Formula	Symmetry	Case	Method	Result	measured
Er4Al	I4/mmm	-	DFT-r2SCAN	density 8.36 g/cm³; states at Fermi level 1.03 per eV per atom	-
MgInGaTe2Se2	P1	-	HSE06, with r2SCAN's spin-orbit correction	calculated band gap in the photodiode 1.94 eV	-
BiPbTe<sub>4</sub>	R-3m	temperature: 600, bands: hse06, carriers: holes, doping: 19	strained cells' levels (r2SCAN, without spin-orbit coupling)	holes' deformation potential 3.0 eV	-
Pt<sub>7</sub>Fe<sub>3</sub>	C2/m	-	DFT-r2SCAN	density 17.46 g/cm³; energy above competing phases 40 meV/atom; cohesive energy 5.64 eV/atom; states at Fermi level 0.54 per eV per atom	-
Ti<sub>2</sub>ScB<sub>4</sub>C	P6<sub>3</sub>/mmc	-	DFT-r2SCAN	shear modulus 227 GPa; Young's modulus 512 GPa	-
MgNiBe4	F-43m	-	DFT-r2SCAN	energy of formation -0.18 eV per atom	-
PbRa<sub>2</sub>	Pnma	(101) surface plane	DFT-r2SCAN	work function 2.51 eV	-
AuCuAsP<sub>3</sub>	P-1	-	DFT-HSE06	calculated band gap 0.56 eV	-
Nb<sub>2</sub>Ta<sub>5</sub>	P6/mmm	-	DFT-r2SCAN	density 13.76 g/cm³; energy above competing phases 144 meV/atom; cohesive energy 7.38 eV/atom; states at Fermi level 0.87 per eV per atom	-
K2BiTi2NbO9	Pmm2	-	DFT-r2SCAN	net moment 0.00 μB per atom	-
Cu<sub>4</sub>Se<sub>3</sub>	R-3m	(0001) surface plane	r2SCAN+rVV10	work function 5.51 eV	-
Mo<sub>2</sub>Hg<sub>2</sub>As<sub>3</sub>PSe<sub>4</sub>	Pm	-	DD-RSH-CAM with spin-orbit coupling	calculated excess of the least direct gap over the band gap by DD-RSH-CAM 0.05 eV	-
CuTlPTeSe<sub>2</sub>	P2<sub>1</sub>/c	-	DFT-r2SCAN	volume 27.8 Å³ per atom	-
Nb<sub>2</sub>MgTl<sub>4</sub>O<sub>8</sub>	C2/m	-	DFT-HSE06	volume 21.0 Å³ per atom	-
Cu2Al2Te3Se	Fmm2	-	r2SCAN+rVV10	net moment 0.00 μB per atom	-
Hg<sub>3</sub>SeS<sub>2</sub>	Pnma	-	r2SCAN+rVV10	density 7.63 g/cm³; energy above competing phases 67 meV/atom; cohesive energy 2.03 eV/atom	-
RhPtTe<sub>3</sub>	P6<sub>3</sub>mc	-	r2SCAN+D3	density 9.96 g/cm³; energy above competing phases 81 meV/atom; states at Fermi level 0.41 per eV per atom	-
Ti<sub>3</sub>Sr<sub>3</sub>O<sub>8</sub>	Pmmm	double counting: following, bands: r2scan, kelvin: 600, wavelength: 633	r2SCAN+DMFT at 600 K with no U on the anions, paramagnetic, from the conductivity under 0.5 eV	plasma energy of the conductivity under 0.5 eV by DMFT 2.52 eV	-
NH<sub>4</sub>ZnF<sub>3</sub>	P-4m2	-	r2SCAN+rVV10	energy of formation -1.53 eV per atom	-
NaSiB<sub>3</sub>	Pnma	temperature: 300, bands: hse06, carriers: electrons, doping: 19	strained cells' stresses (r2SCAN)	longitudinal modulus, as AMSET was given it 206 GPa	-
CuScGe	F-43m	(111) surface plane	DFT-r2SCAN	surface energy 1.73 J/m²	-
2H-tungsten diselenide	-	-	optB86b-vdW	calculated least direct gap 1.53 eV	smallest direct gap 1.62 eV (300 K, piezoreflectance)
Cs4Cu2Cd5S8	Pnc2	-	DFT-r2SCAN	net moment 0.00 μB per atom	-
Al<sub>3</sub>Ga<sub>2</sub>SeI<sub>8</sub>Br	P1	-	DFT-r2SCAN	volume 44.8 Å³ per atom	-